## 1T-HfSe2, 2D sheet, 2 ML
LDA results
E_vac − E_VBM: 5.55 eV

## monoclinic Al2B4N3P3 (Cm, no. 8)
PBEsol results
DOS within ~0.4 eV of E_F: 0.091 states/eV per atom

## orthorhombic Co2NiSi6 (Immm, no. 71), (100) facet, 5.7 Å thick film
PBEsol results
DOS within ~0.2 eV of E_F: 0.499 states/eV per atom

## trigonal TaSi3C2Ge2 (P3m1, no. 156)
PBEsol results
lattice constant a: 3.368 Å
unit cell dimension c: 12.65 Å
crystallographic density D_x: 5.805 g cm⁻³
average distance from each atom to its closest neighbor: 2.039 Å
minimum nearest-neighbour distance: 1.844 Å

## orthorhombic Pt4Ag4Mg3Pb (Pmm2, no. 25)
MACE-MPA-0 (machine-learned potential) results
remark: doubtful: the cell and its end members may not have kept one structure
energy relative to the composition-weighted average of PtAgPb and PtAgMg in their Imma forms: -1.263 meV atom⁻¹

## trigonal SrGeTeS6 (P312, no. 149), (11-20) facet, 9.5 Å thick film
r2SCAN results
remark: doubtful: the cells may differ in a second way, such as a distortion that only some of them made, so their differences needn't come from the stated change
E_vac − E_F: 5.68 eV

## 4H-SiC (P63mc), (10-10) surface, 10.7 Å film, hydrogen-capped
RPBE+D3 results
E_vac − E_VBM: 4.95 eV

## rock-salt LiCl (Fm-3m, no. 225)
r2SCAN results
Voigt–Reuss–Hill shear modulus: 25.04 GPa
Young's modulus (Voigt–Reuss–Hill average): 61.09 GPa
single-crystal elastic constant C11: 66.17 GPa
single-crystal elastic constant C12: 21.42 GPa
single-crystal elastic constant C44: 27.00 GPa
Poisson's ratio (Voigt–Reuss–Hill average): 0.220
lab value: shear modulus = 20.04 GPa (rock salt, 300 K, Hill average of single-crystal constants, ultrasonic pulse), Young's modulus = 47.97 GPa (NaCl structure, polycrystal, 298 K, Voigt-Reuss-Hill average of single-crystal constants, from single-crystal elastic constants), C11 = 49.27 GPa (single crystal, 295 K), C12 = 22.8 GPa (NaCl structure, single crystal, 298 K, adiabatic, ultrasonic), C44 = 24.6 GPa (NaCl structure, single crystal, 298 K, adiabatic, ultrasonic), Poisson's ratio = 0.244 (single crystal, 300 K)

## tetragonal BeZn4Se5 (I-4m2, no. 119)
PBE results
cell volume per atom: 22.3 Å^3/atom

## YSc2N3 (P-3m1), Ti substituting for Sc, 1 in 8
LDA results
ΔE_sub: 0.18 eV

## rock-salt PbSe, V_{Pb}⁰ center, supercell of 32 atoms, under lead-rich conditions
PBE results
ΔE_f: 2.45 eV

## hexagonal WN (P6_3mc, no. 186)
PET-OMat-S (machine-learned potential) results
cell volume per atom: 11.9 Å^3/atom
lab value: WN (P-6m2): volume = 10.23 Å³/atom (diffraction)

## bct Sn (I4/mmm), As substituting for Sn, 1 in 32
r2SCAN results
remark: doubtful: it includes the strain energy of another functional's geometry
ΔE_sub: -0.96 eV

## orthorhombic ordered Zr0.5Ti0.5Si (Pmc2_1, no. 26)
LDA results
DOS within ~0.2 eV of E_F: 0.295 states/eV per atom

## monoclinic CdSnO2 (Cm, no. 8)
PBEsol results
formation energy from the elements: -1.25 eV per atom

## monoclinic ordered GaSe0.25S0.75 (Cm, no. 8), 2D sheet, number of layers: 1
r²SCAN+rVV10 results
electron effective mass m*: 0.24 m_e

## orthorhombic TiPtSiGe (Pmc2_1, no. 26), (010) facet, 13.1 Å thick film
PBE results
calculated band gap E_g: 0.00 eV

## monoclinic Ca4Li5Al3 (P2/m, no. 10)
SevenNet-0 (machine-learned potential) results
polycrystalline transverse sound velocity: 2.786 km/s
Debye temperature from elastic wave velocities: 319.9 K

## Laves phase CsBi2 (Fd-3m), neutral Cs vacancy, 24-atom cell
r2SCAN results
remark: doubtful
DOS within ~0.4 eV of E_F: 0.362 states/eV per atom

## orthorhombic TaWN2 (Pmc2_1, no. 26), (010) facet, 11.7 Å thick film
PBE results
average distance from each atom to its closest neighbor: 2.169 Å
vertical distance between the film's topmost and bottommost nuclei: 9.977 Å
minimum nearest-neighbour distance: 2.100 Å

## trigonal NbSnS4 (P-3m1, no. 164), In_{Sn} center, substitution level 1/4
PBE+D3(BJ) results
DOS within ~0.4 eV of E_F: 0.444 states/eV per atom

## MnSb (P63/mmc), (10-10) surface, 10.3 Å film
vdW-DF2 results
remark: doubtful: it includes the strain energy of another functional's geometry
γ_surf: 0.48 J m-2

## wurtzite AlP (P63mc), Ge substituting for P, 1 in 18
PBE results
remark: doubtful
total spin moment m_s of the cell: 0.500 μB
maximum site-projected spin moment: 0.072 μB

## monoclinic RhNi2Al3 (C2/m, no. 12), (001) facet, 6.2 Å thick film
PBEsol results
γ_surf: 1.74 J m-2